Calculated properties

[r2SCAN] SrAg2ZnSn [Imm2]: per-atom electron population of the occupied Ag(4d) states = 9.9, barycentre of the filled part of the Ag 4d band referenced to the Fermi energy = -5.05 eV, per-atom electron population of the occupied Zn(3d) states = 10, barycentre of the filled part of the Zn 3d band referenced to the Fermi energy = -7.49 eV, per-atom electron population of the occupied Sn(5s) states = 1.7, barycentre of the filled part of the Sn 5s band referenced to the Fermi energy = -7.35 eV
[r2SCAN] Ga2Ta8V [C2/m]: maximum ρλ over the transport axes = 20.6 ×10⁻¹⁶ Ω m²
[r2SCAN+rVV10] Cs4OBr2 [I4/mmm]: electron effective mass m* = 0.43 m0
[HSE06] GeSe4Sr2 [Ama2]: calculated minimum vertical gap between the valence and conduction bands = 2.70 eV, calculated E_gap with SO coupling = 2.63 eV; vs experimental value: band gap = 2.0 eV (optical)
[r2SCAN] BaPt2Sn2 [P21/m]: PDOS(E_F) of barium 5d orbitals per eV per atom of Ba = 0.42, PDOS(E_F) of platinum 5d orbitals per eV per atom of Pt = 0.24, PDOS(E_F) of tin 5s orbitals per eV per atom of Sn = 0.048, PDOS(E_F) of tin 5p orbitals per eV per atom of Sn = 0.47
[r2SCAN+U] NiO8S2Sr [R-3]: S–O nearest-neighbor distance = 1.48 Å, Ni–O nearest-neighbor distance = 2.07 Å, Sr–O nearest-neighbor distance = 2.78 Å
[r2SCAN] rubidium chlorochromate (RbCrO3Cl) [P21/c]: average QTAIM charge of Rb = 0.91 e, average QTAIM charge of Cr = 2.10 e, average QTAIM charge of Cl = -0.54 e, average QTAIM charge of O = -0.82 e
[r2SCAN+rVV10] C22H14N4O4 [P-1]: electron DOS effective mass = 7.4 m0, effective conduction band density of states (300 K) = 5e+20 cm^-3, energy distance from the lowest conduction band to the next = 0.00 eV, m_h* = 3.9 m0, valence-band density-of-states effective mass = 5.0 m0, hole effective density of states (Nv) at 300 K = 2.8e+20 cm^-3
[r2SCAN+rVV10] Br4IIn [C2/c]: average QTAIM charge of In = 1.51 e, average QTAIM charge of I = 0.24 e, average QTAIM charge of Br = -0.44 e
[HSE06] spinel MnSc2Se4: calculated E_gap = 1.89 eV
[r2SCAN + SOC] Ba4CaSe5 [R-3m]: Δ_SO = 0.40 eV, spin-orbit-induced spin splitting in the valence band = 0.00 meV, linear spin-splitting coefficient for holes = 0.00 eV Å, conduction band spin-splitting energy = 0.00 meV, conduction band spin splitting parameter α_c = 0.00 eV Å
[HSE06] Na2HgGaF8 [Cmmm]: calculated minimum vertical gap between the valence and conduction bands = 1.90 eV, calculated E_gap with SO coupling = 1.86 eV
[r2SCAN+rVV10] ordered CaSe0.8S0.2 [Immm]: ∂E_g/∂p = -43.8 meV/GPa, calculated hydrostatic deformation potential of the gap (dE_g/dlnV) = 2.43 eV, calculated hydrostatic deformation potential of the lowest direct gap (dE/d ln V) = 2.04 eV, bulk modulus under hydrostatic loading = 55.5 GPa
[r2SCAN] GaIn8La2 [P4/mmm]: lightness in the CIE L*a*b* color space = 88, CIE a* = -1, CIE 1976 b* coordinate = 6, chroma C* = 6
[r2SCAN+rVV10] Na3P2SbSr3 [P-62m]: Na–P nearest-neighbor distance = 2.96 Å, Na–Sb nearest-neighbor distance = 3.04 Å, Sr–P nearest-neighbor distance = 3.26 Å
[r2SCAN] Ba2PdAg3In4 [P-4m2]: PDOS(E_F) of barium 5d orbitals per eV per atom of Ba = 0.65, PDOS(E_F) of palladium 4d orbitals per eV per atom of Pd = 0.21, PDOS(E_F) of silver 4d orbitals per eV per atom of Ag = 0.068, PDOS(E_F) of indium 5s orbitals per eV per atom of In = 0.063, PDOS(E_F) of indium 5p orbitals per eV per atom of In = 0.82
[r2SCAN+U] Na3TiP3O9N [P1]: ∂E_g/∂p = 0.3 meV/GPa, calculated hydrostatic deformation potential of the gap (dE_g/dlnV) = -0.01 eV, calculated hydrostatic deformation potential of the lowest direct gap (dE/d ln V) = 0.03 eV, relative change in magnetic moment per unit volumetric strain, (dM/M)/(dV/V) = -0.05, bulk modulus under hydrostatic loading = 48.5 GPa
[r2SCAN] FrReF6 [R-3m]: electron DOS effective mass = 5.7 m0, effective conduction band density of states (300 K) = 3.4e+20 cm^-3, separation between the lowest conduction band and the next one of the same spin = 4.21 eV, energy separation to the opposite-spin conduction band minimum = 0.82 eV, m_h* = 44 m0, valence-band density-of-states effective mass = 17 m0
[r2SCAN] B2Dy5F9O6 [C2/c]: per-atom electron population of the occupied F(2p) states = 5.6, centre of gravity of the occupied F 2p states with respect to the top of the valence band = -3.03 eV
[r2SCAN+rVV10] I12PtTb7 [R-3]: modulus of rigidity (G) = 15.7 GPa, Young's modulus (Y) = 38.8 GPa, Poisson's ratio ν = 0.24, volumetric mass density = 6.44 g/cm3, bulk modulus under hydrostatic loading = 24.5 GPa, universal anisotropy index A^U = 0.25
[r2SCAN+U] F2FeO3W [Cmcm]: per-atom electron population of the occupied Fe(3d) states = 6.1, centre of gravity of the occupied Fe 3d states with respect to the top of the valence band = -3.13 eV, per-atom electron population of the occupied W(5d) states = 2.9, centre of gravity of the occupied W 5d states with respect to the top of the valence band = -5.88 eV, per-atom electron population of the occupied O(2p) states = 4.8, centre of gravity of the occupied O 2p states with respect to the top of the valence band = -4.19 eV
[r2SCAN] Y3MgSc3S8 [R-3m]: interband contribution to ε_2 at 0.5 eV = 6.6, interband contribution to ε_2 at 0.75 eV = 2.1, interband contribution to ε_2 at 1 eV = 1.4, interband contribution to ε_2 at 1.25 eV = 2.8, interband contribution to ε_2 at 1.5 eV = 3.7, interband contribution to ε_2 at 2 eV = 1.5
[r2SCAN] AcNRhSi [P4/nmm]: N(E_F) with SOC = 0.28 per eV per atom
[r2SCAN] Ir3La2PtSn4 [P-4m2]: volume = 22.1 Å³ per atom
[r2SCAN] Mg3Pd4 [R-3]: plasma frequency = 4.66 eV, rms electron group velocity at E_F = 5.71 ×10⁵ m/s, resistivity–mean free path product (ρλ) = 14.1 ×10⁻¹⁶ Ω m², min. plasma freq. = 4.11 eV, largest principal plasma frequency = 4.91 eV, resistivity–mean free path product along the best axis = 13.0 ×10⁻¹⁶ Ω m²
[r2SCAN] YRuCuSi2 [I-4m2]: spectral width of the hyperbolic regime = 0.00 eV, interband ε_2 averaged over 800–2500 nm = 43
[r2SCAN] Y4Ti2Nb2O15 [Imm2]: main component V_zz of the EFG tensor at Ti = 3.39 ×10²¹ V/m², EFG asymmetry parameter η at the Ti site = 0.66, magnitude of e²qQ/h at the Ti site = 20.2 MHz, max. NQR freq. (Ti) = 4.14 MHz, main component V_zz of the EFG tensor at Nb = 4.78 ×10²¹ V/m², EFG asymmetry parameter η at the Nb site = 0.90
[r2SCAN] Bi2HfMgNi2 [I-42d]: E_form = -0.36 eV/atom
[r2SCAN+U] Ba3NbO9V2 [Cm]: E above hull = 19 meV atom⁻¹, volumetric mass density = 6.40 g/cm3
[r2SCAN+rVV10] C28H40O2 [P-1]: effective mass of holes at an angle of 3° to [110] = 6.9 m0, hole effective mass at 4° from the normal to the ab plane = 23 m0
[r2SCAN] CrSe4Ta2 [C2/m]: single-crystal elastic constant C11 = 144 GPa, single-crystal elastic constant C12 = 42.5 GPa, single-crystal elastic constant C13 = 34.7 GPa, single-crystal elastic constant C22 = 162 GPa, single-crystal elastic constant C23 = 59.7 GPa, single-crystal elastic constant C33 = 170 GPa
[r2SCAN+rVV10] Bi2Se2S [Pnma]: per-atom electron population of the occupied Bi(6s) states = 1.9, centre of gravity of the occupied Bi 6s states with respect to the top of the valence band = -10.11 eV, per-atom electron population of the occupied Bi(6p) states = 2.3, per-atom electron population of the occupied Se(4p) states = 4.5, centre of gravity of the occupied Se 4p states with respect to the top of the valence band = -2.02 eV, per-atom electron population of the occupied S(3p) states = 4.7